{"formula": "trigonal CsAlAsH", "sg": "P3m1", "case": "(0001) in-plane biaxial strain of +1.6%", "xc": "PET-OMat-S+D3(BJ) (machine-learned potential)", "volume [Å³/atom]": 25.0}
{"formula": "TaNbPd", "sg": "P4/nmm", "xc": "LDA", "density of states within about 0.2 eV of the Fermi level [states/eV per atom]": 0.773}
{"formula": "Cs₂AgBiCl₆ double perovskite", "sg": "Fm-3m", "case": "(001) in-plane biaxial strain of -0.75%", "xc": "SCAN+rVV10", "hole mass (harmonic mean over directions) [m_e]": 0.437}
{"formula": "orthorhombic Ag₃CuRu₂", "sg": "Amm2", "xc": "r²SCAN", "longest distance from Ru to its first shell of neighbours [Å]": 2.963}
{"formula": "rhombohedral RbIBr₂", "sg": "R-3m", "xc": "PBEsol+SOC", "computed band gap [eV]": 1.66}
{"formula": "monoclinic Co₃GaAl₂In", "sg": "C2/m", "xc": "SCAN+rVV10", "density of states within about 0.2 eV of the Fermi level [states/eV per atom]": 0.392, "spin polarisation near the Fermi level [%]": 25.88, "largest spin moment on one atom [μB]": 0.498}
{"formula": "orthorhombic TiMoPtSi₃", "sg": "Amm2", "xc": "PBEsol", "formation energy [eV/atom]": -0.48}
{"formula": "triclinic VTaS₄", "sg": "P-1", "xc": "HSE06", "remark": "doubtful: it includes the strain energy of another functional's geometry", "energy relative to the P2/c order [meV/atom]": -14.18}
{"formula": "SrScAuSe3", "sg": "P21/m", "xc": "r²SCAN", "remark": "doubtful: the gap is so narrow that the bands may be crossed or inverted", "computed band gap [eV]": 0.06}
{"formula": "monoclinic Sr₃Al₂In₄", "sg": "C2/m", "xc": "PET-OMat-S (machine-learned potential)", "remark": "without LO-TO splitting", "highest zone-center phonon frequency [cm-1]": 247}
{"formula": "wurtzite GaP", "case": "shear strain of +3.38% between the [1-100] and [11-20] directions", "xc": "PBEsol", "computed band gap [eV]": 1.06, "lab value": "GaP (P63mc): band gap = 2.19 eV (nanostructure, film, 10 K, photoluminescence excitation)"}
{"formula": "In5AlP5Bi", "sg": "P3m1", "xc": "PBEsol", "formation energy [eV/atom]": -0.15}
{"formula": "orthorhombic SrAg₂GeS₄", "sg": "Pmn2₁", "xc": "SCAN", "hole mass (harmonic mean over directions) [m_e]": 0.964}
{"formula": "tetragonal PdAl₆", "sg": "P4/mmm", "xc": "r²SCAN", "volume [Å³/atom]": 16.7}
{"formula": "CdPbHg4Zn2Te8", "sg": "Cm", "xc": "r²SCAN", "mean distance from the Pb site to its 4 nearest neighbours [Å]": 3.110}
{"formula": "V4CoNi3Si4", "sg": "Pmm2", "xc": "PBEsol", "volume [Å³/atom]": 13.2}
{"formula": "monoclinic Ge₃S₄Te₂", "sg": "C2/m", "xc": "optB88-vdW", "density of states within about 0.2 eV of the Fermi level [states/eV per atom]": 0.211}
{"formula": "trigonal Na₂TiN₂", "sg": "P-3m1", "case": "using the Cu₂TiN₂ cell parameters", "xc": "PBEsol", "Poisson's ratio (Hill average)": 0.291, "longitudinal speed of sound in a polycrystal [km/s]": 6.855, "transverse speed of sound in a polycrystal [km/s]": 3.718, "elastic Debye temperature [K]": 575.3}
{"formula": "tetragonal InScAl₂N₄", "sg": "I-4m2", "xc": "PBEsol", "mean electron effective mass [m_e]": 0.50}
{"formula": "PbCd3S4", "sg": "Cc", "xc": "PBEsol", "formation energy [eV/atom]": -0.53}
{"formula": "tetragonal SrMoO₄", "sg": "I4₁/a", "case": "under 16 GPa pressure", "xc": "HSE06", "mean electron effective mass [m_e]": 2.83}
{"formula": "orthorhombic GaVO₄", "sg": "Pnc2", "xc": "PET-OMAD-S (machine-learned potential)", "shear modulus (Hill average) [GPa]": 70.43, "Young's modulus (Hill average) [GPa]": 187.5, "Poisson's ratio (Hill average)": 0.331, "longitudinal speed of sound in a polycrystal [km/s]": 7.295, "transverse speed of sound in a polycrystal [km/s]": 3.666, "elastic Debye temperature [K]": 572.9}
{"formula": "orthorhombic Au₉CuAg₂", "sg": "Cmmm", "xc": "BLYP", "density of states within about 0.4 eV of the Fermi level [states/eV per atom]": 0.266}
{"formula": "CsAu2P", "sg": "I41/amd", "xc": "ωB97X", "computed band gap [eV]": 5.11}